crystal; symmetry; system; method; remark; result; measured
RhH2; Fm-3m; -; r²SCAN+rVV10; -; net magnetic moment μ 0.00 Bohr magnetons per atom; -
Ge3Si2H2I2; P-3m1; -; r²SCAN+D4; -; "calculated Kane energy parameter of the lowest vertical band-to-band transition 0.00 eV; calculated absorption onset relative to the band gap 0.68 eV"; -
ZnI2O6; P3; -; r²SCAN+rVV10; -; "calculated density 5.53 g cm⁻³; formation energy ΔEcp relative to the most competing phases 15 meV atom⁻¹; E_coh 3.08 eV atom⁻¹"; ZnI2O6 (phase not stated): density 5.063 g/cm³ (278 K)
LaTlSe2; P6_3/mmc; -; r²SCAN+rVV10; -; volume per atom 31.7 Å³/atom; -
zircon-type LuPO4; I4_1/amd; gap: HSE06, wavelength: 589, thickness: 500; r²SCAN with independent particles and HSE06's gap, at long wavelengths; -; "static refractive index in the independent-particle approximation 1.76; zero-frequency birefringence at the independent-particle level 0.066"; refractive index 1.675 (at 589 nm, in the basal plane)
anti-Ruddlesden–Popper Ca4As2O; I4/mmm; -; r²SCAN; -; E_form -1.95 eV atom⁻¹; -
GaCa2Li; Fm-3m; -; r²SCAN; -; electrical resistivity of a square nanowire 8 nm wide at 300 K (r2SCAN) 107.2 μΩ·cm; -
ScAlNb2N4; P-3m1; -; r²SCAN+rVV10 with independent particles and HSE06's gap, where absorption reaches 1 per μm; by direct transitions alone, 0.09 eV above the indirect gap; photon energy at α = 1 × 10⁴ cm⁻¹ 1.02 eV; -
Ga3PdBa; Cmcm; -; phonons alone in r²SCAN, at 300 K; -; mean free path of conduction electrons at 300 K with the r2SCAN meta-GGA 8.6 nm; -
NaSbO2; C2/c; -; G0W0 with spin-orbit coupling; -; calculated VBM–CBM gap 2.94 eV; -
ordered Mg0.4Hg0.4Zn0.2; P4/m; -; r²SCAN; -; E_form -0.11 eV atom⁻¹; -
BaPbF6; C2/m; -; r²SCAN; -; volume per atom 14.9 Å³/atom; BaPbF6 (R-3m): volume 15.08 Å³/atom (diffraction)
HfPbBa2O6; R-3; -; GGA-PBEsol; -; calculated density 8.43 g cm⁻³; -
ZrCaO3; R3c; -; GGA-PBEsol; -; net magnetic moment μ 0.00 Bohr magnetons per atom; -
Al2NaSi2; P-3m1; -; linear response in PBEsol; -; EPC constant λ 0.45; -
Rb2MoO2F4; Ama2; -; HSE; -; calculated minimum direct band gap 5.16 eV; -